First-principles data

Task: estimate the PET-OMat-S (machine-learned potential) result for MnCoPtNi in Pmmm.
Answer: incompressibility 119 GPa

Task: estimate the DFT (PBEsol) result for NbIr3 in Pm-3m.
Answer: incompressibility 349 GPa

Task: estimate the PET-MAD-S 1.6+D3(BJ) (machine-learned potential) result for InTe in C2/m (remark: doubtful: it relaxed to a cell whose proportions differ from the given one's by over 8%).
Answer: incompressibility 24 GPa
Experimentally, InTe (I4/mcm) has a bulk modulus of 28.7 GPa (high-pressure diffraction).

Q: What does PET-OMat-S (machine-learned potential) give for PtCo$_{2}$Ge$_{6}$ in Immm?
A: The incompressibility is 118 GPa.

Q: What does PET-OMat-S (machine-learned potential) give for cubic CsPbBr$_{3}$?
A: The incompressibility is 18 GPa.
Experiment gives CsPbBr3 (orange 3D perovskite, Pnma) a bulk modulus of 15 GPa (single crystal, high-pressure single-crystal XRD).

Task: estimate the vdW-DF result for Rb in Im$\bar{3}$m.
Answer: incompressibility 7 GPa
As measured, it has a bulk modulus of 2.66 GPa (298 K, isothermal).

Task: estimate the DFT (PBE) result for AuInSn2 in P-3m1.
Answer: incompressibility 40 GPa

Task: estimate the DFT (PBEsol) result for cubic KCdF$_{3}$ in Pm$\bar{3}$m.
Answer: incompressibility 62 GPa

Task: estimate the DFT (PBEsol) result for LiYS$_{2}$ in R$\bar{3}$m.
Answer: incompressibility 53 GPa

Task: estimate the MACE-MPA-0 (machine-learned potential) result for SnPbSi2O8 in Pmmm.
Answer: incompressibility 211 GPa

Task: estimate the DFT (PBEsol) result for Li$_{2}$NaAs in Fm$\bar{3}$m.
Answer: incompressibility 38 GPa

Task: estimate the GFN1-xTB (tight binding) result for PbSi5N8 in Pm.
Answer: incompressibility 145 GPa

Q: What does r2SCAN meta-GGA give for ordered Sn$_{0.5}$Ge$_{0.5}$ in P6$_{3}$mc?
A: The incompressibility is 55 GPa.

Q: What does DFT-LDA give for bct Sn in I4/mmm?
A: The incompressibility is 58 GPa.
As measured, it has a bulk modulus of 56.65 GPa (body-centered tetragonal, high-pressure phase, extrapolated to zero pressure, diamond anvil XRD).

Q: What does DFT (PBEsol) give for MnZn$_{3}$ in Pm$\bar{3}$m (remark: not the ground state)?
A: The incompressibility is 103 GPa.

Q: What does PET-OMat-S (machine-learned potential) give for rutile-type SiO$_{2}$?
A: The incompressibility is 266 GPa.
Experiment gives it a bulk modulus of 306 GPa (stishovite, isothermal).